PW91 run on Ru2 Ta1 W1 (#47), pressurized to 20 GPa finished: calculated electronic band gap = 0.0 eV
RPBE run on Sb4 Te9 Y2, ultrathin sheet, same cell size and shape as Bi₂Sb₄Te₉ finished: electron affinity (EA) = 3.9 eV
Tersoff (force field) run on SiGe (P-3m1) (remark: without LO-TO splitting) finished: highest Γ-point phonon frequency = 506 cm⁻¹ [measured: Si0.5Ge0.5 (diamond-type random alloy, Fd-3m): highest zone-centre phonon 490 cm⁻¹ (film, 300 K, Raman scattering)]
GGA-PBEsol run on Co4 Nb1 Ti1 (#216) finished: volume = 12 Å³ per atom
PET-OMat-S (machine-learned potential) run on As1 Co3 Mn3 P2 (#174) (remark: without LO-TO splitting) finished: highest Γ-point phonon frequency = 392 cm⁻¹
GGA-PBEsol run on O6 Pb2 Sn1 Zr1 (#123) finished: lowest q = 0 optical phonon frequency ν_opt (minus sign if imaginary) = -119.7 cm⁻¹
GGA-PBE run on As1 Li3 O4 (#31), (001) biaxial strain, ε = +1.5% finished: longest Li bond length in the first coordination shell = 2.061 Å, (001) out-of-plane strain = -0.875 %
GGA-PBE run on Al1 Cu1 Pt2 (#123), (100) biaxial strain, ε = -0.5% finished: DOS near EF (about ±0.2 eV) = 0.194 states/eV per atom, ⟨vF⟩ = 5.969 10⁵ m/s, strain energy per atom = 0.658 meV per atom, mean in-plane stress σ∥ (positive = tensile) = -1.457 GPa
GGA-PBEsol run on hexagonal InGaO₃ (#194) finished: a-axis lattice constant = 3.329 Å, c = 12.06 Å, ρ = 6.672 g cm⁻³, average distance from each atom to its closest neighbor = 1.992 Å, shortest center-to-vertex distance in the Ga coordination polyhedron = 1.922 Å, longest Ga bond length in the first coordination shell = 1.963 Å [measured: a = 3.31, c = 12.039 Å (diffraction)]
r²SCAN run on ordered Mg₀.₂₅Cd₀.₂₅Zn₀.₅Te (#8), (001) biaxial strain, ε = -0.75% finished: strain energy per atom = 0.781 meV per atom, mean in-plane stress σ∥ (positive = tensile) = -0.477 GPa
GGA-PBE run on cubic BaTiO3 (Pm-3m), +1.6% biaxial strain in the (110) plane finished: ρ = 5.842 g cm⁻³, average distance from each atom to its closest neighbor = 2.180 Å, shortest center-to-vertex distance in the Ba coordination polyhedron = 2.815 Å, longest Ba bond length in the first coordination shell = 2.885 Å, (110) out-of-plane strain = -0.875 % [measured: unstrained BaTiO3 (cubic, Pm-3m): density 6.017 g/cm³ (above 393 K)]
SevenNet-l3i5 (machine-learned potential) run on As1 O4 Sc1 (#82) finished: GH = 11.83 GPa, E_VRH = 29.64 GPa, elastic tensor component C11 = 40.70 GPa, elastic tensor component C12 = 1.50 GPa, elastic tensor component C13 = 15.42 GPa, elastic tensor component C33 = 34.83 GPa